DFT results

DFT-PBE run on ordered In₀.₅Al₀.₅P₀.₅Sb₀.₅ in Pmm2, at the lattice parameters of InGaPSb finished: shear modulus (Hill average) = 28.87 GPa, Young's modulus (Hill average) = 73.13 GPa, Poisson's ratio (Hill average) = 0.267, longitudinal speed of sound in a polycrystal = 4.569 km/s, transverse speed of sound in a polycrystal = 2.577 km/s
PET-MAD-S 1.6 (machine-learned potential) run on Si7C4Ge3 in R3m finished: shear modulus (Hill average) = 76.38 GPa, Young's modulus (Hill average) = 190.3 GPa, elastic constant C11 = 201.3 GPa, elastic constant C12 = 52.40 GPa, elastic constant C13 = 84.19 GPa, elastic constant C33 = 321.2 GPa
SevenNet-0+D3(BJ) (machine-learned potential) run on ordered Rb₀.₅K₀.₅BiO₂ in C2 finished: shear modulus (Hill average) = 15.73 GPa, Young's modulus (Hill average) = 39.62 GPa, Poisson's ratio (Hill average) = 0.260, longitudinal speed of sound in a polycrystal = 2.788 km/s, transverse speed of sound in a polycrystal = 1.589 km/s, elastic Debye temperature = 193.0 K
DFT-PBEsol run on ordered AlP₀.₅As₀.₅ in R3m, at the lattice parameters of Ga₂PAs finished: shear modulus (Hill average) = 42.56 GPa, Young's modulus (Hill average) = 109.3 GPa, elastic constant C11 = 149.8 GPa, elastic constant C12 = 56.21 GPa, elastic constant C13 = 46.87 GPa
DFT-PBE run on cubic SnSrO₃, at a pressure of 12 GPa finished: shear modulus (Hill average) = 105.6 GPa, Young's modulus (Hill average) = 269.0 GPa, elastic constant C11 = 379.8 GPa, elastic constant C12 = 107.0 GPa, elastic constant C44 = 88.93 GPa
MACE-MPA-0 (machine-learned potential) run on ordered MnS₀.₅Te₀.₂₅Se₀.₂₅ in P6̄m2 (remark: not the ground state) finished: shear modulus (Hill average) = 22.89 GPa, Young's modulus (Hill average) = 56.82 GPa, elastic constant C11 = 63.12 GPa, elastic constant C12 = 23.51 GPa, elastic constant C13 = 19.93 GPa, elastic constant C33 = 77.15 GPa
GFN1-xTB (tight binding) run on rock-salt TiC finished: shear modulus (Hill average) = 140.7 GPa, Young's modulus (Hill average) = 360.1 GPa, elastic constant C11 = 463.7 GPa, elastic constant C12 = 177.5 GPa, elastic constant C44 = 139.1 GPa, Poisson's ratio (Hill average) = 0.280; vs measured: shear modulus = 188.51 GPa, Young's modulus = 448 GPa (cubic), C11 = 512 GPa (single crystal), C12 = 113 GPa (NaCl structure), C44 = 175 GPa, Poisson's ratio = 0.19
PET-MAD-S 1.6 (machine-learned potential) run on Ca₄AsNbS₈ in C2/m finished: shear modulus (Hill average) = 25.70 GPa, Young's modulus (Hill average) = 67.04 GPa
DFT-PBE run on ordered In₀.₇₅Ga₀.₂₅P₀.₅As₀.₅ in R3m finished: shear modulus (Hill average) = 30.66 GPa, Young's modulus (Hill average) = 77.80 GPa, elastic constant C11 = 102.0 GPa, elastic constant C12 = 35.54 GPa, elastic constant C13 = 29.38 GPa, elastic constant C33 = 112.4 GPa
MACE-MPA-0 (machine-learned potential) run on Hf3SiNb2N6 in P-3m1 finished: shear modulus (Hill average) = 93.21 GPa, Young's modulus (Hill average) = 248.3 GPa, elastic constant C11 = 332.5 GPa, elastic constant C12 = 181.4 GPa, elastic constant C13 = 202.5 GPa, elastic constant C33 = 396.8 GPa
PET-OMat-S (machine-learned potential) run on FeMnTa in Amm2 finished: shear modulus (Hill average) = 80.02 GPa, Young's modulus (Hill average) = 212.1 GPa, Poisson's ratio (Hill average) = 0.326, longitudinal speed of sound in a polycrystal = 4.967 km/s, transverse speed of sound in a polycrystal = 2.526 km/s, elastic Debye temperature = 359.6 K
SevenNet-l3i5 (machine-learned potential) run on ordered Si₀.₈₇₅Ge₀.₁₂₅ in P4̄3m finished: shear modulus (Hill average) = 46.38 GPa, Young's modulus (Hill average) = 118.7 GPa, elastic constant C11 = 138.2 GPa, elastic constant C12 = 65.42 GPa, elastic constant C44 = 54.57 GPa
PET-OMat-S (machine-learned potential) run on InRh₃Fe₂ in P3̄m1 finished: shear modulus (Hill average) = 62.18 GPa, Young's modulus (Hill average) = 165.9 GPa, elastic constant C11 = 275.3 GPa, elastic constant C12 = 130.8 GPa, elastic constant C13 = 107.5 GPa, elastic constant C33 = 258.9 GPa
MACE-MPA-0 (machine-learned potential) run on ordered BaCd₀.₅Hg₀.₅Te₂ in Pmn2₁ finished: shear modulus (Hill average) = 9.49 GPa, Young's modulus (Hill average) = 24.99 GPa, Poisson's ratio (Hill average) = 0.316, longitudinal speed of sound in a polycrystal = 2.476 km/s, transverse speed of sound in a polycrystal = 1.284 km/s, elastic Debye temperature = 125.5 K
TPSS run on AlAs finished: shear modulus (Hill average) = 40.89 GPa, Young's modulus (Hill average) = 102.8 GPa, elastic constant C11 = 107.5 GPa, elastic constant C12 = 52.15 GPa, elastic constant C44 = 53.12 GPa; vs measured: shear modulus = 44 GPa, Young's modulus = 116 GPa, C11 = 120.2 GPa, C12 = 57.5 GPa (zincblende), C44 = 57.2 GPa (zinc blende, 300 K)
SevenNet-0+D3(BJ) (machine-learned potential) run on ordered ScGa₀.₅Al₀.₅O₃ in R3 finished: shear modulus (Hill average) = 82.39 GPa, Young's modulus (Hill average) = 215.4 GPa, elastic constant C11 = 333.3 GPa, elastic constant C12 = 166.4 GPa, elastic constant C13 = 115.7 GPa, elastic constant C33 = 248.3 GPa